LDA predicts that ordered Zr0.5Ti0.5S2 (space group P-4m2) has a density of 4.028 g/cm³, a mean distance to the nearest neighbour of 2.455 Å, a lattice constant a of 4.238 Å, a lattice constant c of 6.135 Å and a mean distance from the S site to its 2 nearest neighbours of 2.455 Å. PBEsol predicts that ε-iron monosilicide (space group P2_13) ((001) biaxial strain, ε = +0.8%) has a lowest optical phonon at the zone centre (negative if imaginary) of 207.7 cm⁻¹. MACE-MPA-0 (machine-learned potential) gives ZnAuInO4 (space group R3m) a volume of 13.6 Å³/atom. PBE predicts that Sc2InGaO6 (space group P-3m1) (+3% uniaxial strain along [11-20], other dimensions held) has a hole mass (harmonic mean over directions) of 0.627 m_e, an energy relative to the unstrained cell of 7.074 meV/atom and a uniaxial stress, positive in tension of 6.110 GPa. In experiments on CdGa2Se4 (I-4), the electron mass is 0.14 m_e (single crystal, 13 K, analysis of measured exciton spectra). r²SCAN predicts that defect chalcopyrite cadmium selenogallate has a mean electron effective mass of 0.17 m_e. HSE03 gives Ba3ZrTi2O9 (space group P4/mmm) a calculated band gap of 3.01 eV. PBEsol predicts that ordered Sn0.2Si0.8C (space group P3m1) ((0001)-plane biaxial strain: -3.6%, cell clamped out of plane) has an energy relative to the unstrained cell of 51.67 meV/atom and a mean in-plane stress, positive in tension of -21.50 GPa. HSE06 gives ScGe2SbTe5 (space group P3m1) (under uniaxial strain of +0.8% in the [1-100] direction) a calculated band gap of 0.62 eV. PBEsol gives CoPtCu6 (space group P-6m2) a formation energy of 0.05 eV/atom. MACE-MPA-0 (machine-learned potential) predicts that Fe2MnNi (space group P2/m) (remark: not the ground state) has a bulk modulus of 129 GPa. optB88-vdW gives Si2CSn (space group Pmm2) (under 2.5 GPa pressure) a volume of 17.4 Å³/atom. PBE0@PBE predicts that Fe2P-type barium dichloride (under uniaxial strain of -3% in the [0001] direction) has a calculated smallest direct gap of 6.437 eV.